nickel(III) phosphate (P3121) by r2SCAN (remark: the magnetic order is undecided) → highest magnetic moment on any atom 1.96 μB, J_s 0.45 T, min(E_non-FM) − E_FM 0.4 meV per magnetic atom
lutetium iridium germanide Lu4Ir7Ge6 (Im-3m) by PBE → net magnetization 0.00 μB/atom
K7Si3C32F21 (P3) by r2SCAN+rVV10 → net magnetization 0.00 μB/atom
potassium thorium oxide K2ThO3 (C2/c) by r2SCAN → formation energy from the elements -2.81 eV/atom
intermetallic ZrCo4Al (F-43m) by r2SCAN → crystallographic density D_x 7.52 g cm⁻³, signed distance to the hull of all other phases (positive above) 79 meV per atom, cohesive energy per atom 4.96 eV/atom, density of states at the Fermi level 1.18 per eV per atom
molybdenum nitride Mo3N2 (I4/mmm) by PBE → bulk modulus B_0 312 GPa
cesium cadmium sulfide Cs2Cd3S4 (Ibam) by r2SCAN → crystallographic density D_x 4.52 g cm⁻³, signed distance to the hull of all other phases (positive above) -37 meV per atom, cohesive energy per atom 2.89 eV/atom
Tl4InO2Br3 (P-4m2) by r2SCAN+rVV10 → formation energy from the elements -1.02 eV/atom
rubidium molybdenum selenide Rb2MoSe4 (Pnma) by r2SCAN+rVV10 → crystallographic density D_x 4.23 g cm⁻³, signed distance to the hull of all other phases (positive above) -20 meV per atom, cohesive energy per atom 3.62 eV/atom
Sr(H2PO4)2·H2O (P-1) by r2SCAN+rVV10 → formation energy from the elements -1.94 eV/atom [experiment: Sr(H2PO4)2(H2O) (phase not stated): formation enthalpy -819.4 kcal/mol (298 K)]
calcium dichloride (Pbca) by r2SCAN+rVV10 → atomic volume 24.5 A^3/atom [experiment: CaCl2 (Pnnm): volume 28.09 Å³/atom (diffraction)]
U4P5S3 (I4mm) by r2SCAN (remark: the magnetic order is undecided) → highest magnetic moment on any atom 2.37 μB, J_s 0.47 T, absolute DOS spin polarization at E_F 82 %, min(E_non-FM) − E_FM 0.0 meV per magnetic atom